According to PBEsol+D3(BJ), ZnSnO2 in P4mm has an effective mass of electrons of 0.45 m_0. At the PBEsol+D3(BJ) level, a nanosheet of MoSTe (-1% uniaxial strain along a shortest lattice vector) (remark: doubtful) shows an effective mass of electrons of 0.63 m_0. According to DFT (PBEsol), Sc2O2S in P6_3/mmc (+1.5% uniaxial strain along [1-100], other dimensions held) has an effective mass of electrons of 0.79 m_0. Experiment gives SrTiO3 (Pm-3m) an electron mass of 1.5 mₑ (a cyclotron mass, at a low temperature, by quantum oscillations, on electron-doped single crystals). At the DFT (LDA) level, cubic perovskite SrTiO3 (-1% uniaxial strain along [001]) shows an effective mass of electrons of 0.55 m_0. According to DFT (r2SCAN), In2Al3BN6 in P3m1 has an effective mass of electrons of 0.25 m_0. At the DFT (r2SCAN) level, AlPb2TaO6 in Pmm2 (on the lattice of ScPb2TaO6) shows an effective mass of electrons of 0.77 m_0. According to DFT (LDA), MgCd5Se5Te in Cm has an effective mass of electrons of 0.06 m_0. According to DFT (PBEsol), Ge3Hf3N8 in P-6 has an effective mass of electrons of 0.33 m_0. According to DFT (PBEsol), Ti2Si3C5 in P3m1 (+2.4% uniaxial strain along [1-100], other dimensions held) has an effective mass of electrons of 0.83 m_0. According to DFT (PBE), YNbO4 in P-4m2 (remark: doubtful) has an effective mass of electrons of 0.63 m_0. At the PBE+D3(BJ) level, ordered In0.75Ga0.25Se0.75S0.25 in P3m1 shows an effective mass of electrons of 0.09 m_0. At the DFT (PBEsol) level, LaYSc2O6 in P4/mmm shows an effective mass of electrons of 0.58 m_0. According to DFT (PBE), ordered MgSn0.5Si0.5N2 in I-4 (-1.6% uniaxial strain along [001]) has an effective mass of electrons of 0.25 m_0. According to TPSS, AlIn2GaN4 in Cm (+1.5% shear strain between [010] and [100]) has an effective mass of electrons of 0.09 m_0. According to PW91, ordered MgGe0.5Si0.5N2 in P2_1 has an effective mass of electrons of 0.31 m_0. At the optB88-vdW level, alpha-Bi2SeO5 in Aem2 (+0.5% uniaxial strain along [001]) shows an effective mass of electrons of 0.61 m_0. At the DFT (r2SCAN) level, SrAl2TiO6 in I-42m shows an effective mass of electrons of 1.43 m_0. According to MS2, ScY2Al2N5 in R3m has an effective mass of electrons of 0.30 m_0. At the DFT (LDA) level, cubic SrHfO3 in Pm-3m shows an effective mass of electrons of 0.44 m_0. At the GLLB-SC level, ordered Mg0.5Cd0.5S0.5Se0.5 in R3m (+2.25% uniaxial strain along [11-20]) shows an effective mass of electrons of 0.21 m_0. According to DFT (r2SCAN), Zr3SiO8 in Pmmm has an effective mass of electrons of 0.89 m_0. At the DFT (PBEsol) level, ScCuS2 in P3m1 shows an effective mass of electrons of 0.75 m_0. As measured, SiO2 (amorphous) has an electron mass of 0.5 m_e (film, tunnelling effective mass, thermally grown thin oxide, Fowler-Nordheim tunnelling). At the DFT (PBEsol) level, SiO2 in P1 (-0.5% biaxial strain in the (001) plane) shows an effective mass of electrons of 0.58 m_0. According to RPBE, ordered Sn0.5Si0.5O2 in F-43m (at 0.5 GPa) has an effective mass of electrons of 0.48 m_0. At the DFT (PBEsol) level, YAlO3 in R3m (on the lattice of ScAlO3) shows an effective mass of electrons of 0.91 m_0. According to DFT (r2SCAN), Ga2B2N3As in Pmm2 (at 2 GPa) has an effective mass of electrons of 0.33 m_0. At the DFT (PBEsol) level, SnSi2O6 in C2 (remark: doubtful) shows an effective mass of electrons of 0.57 m_0. At the DFT (PBE) level, Zn5SSe2Te2 in R3m shows an effective mass of electrons of 0.08 m_0. As measured, unstrained GaN (P63mc) has an electron mass of 0.22 m_e (300 K, experimental literature value). At the AM05 level, GaN (-2% biaxial strain in the (0001) plane) shows an effective mass of electrons of 0.17 m_0. According to DFT (PBE), Pb2ZrSnO6 in Amm2 (-1.5% biaxial strain in the (100) plane) has an effective mass of electrons of 0.30 m_0. At the DFT (PBE) level, K2La2Ti3O10 in I4/mmm shows an effective mass of electrons of 0.64 m_0. According to GLLB-SC, a nanosheet of GeBiSbTe4 (+1% biaxial strain in its plane) has an effective mass of electrons of 0.11 m_0.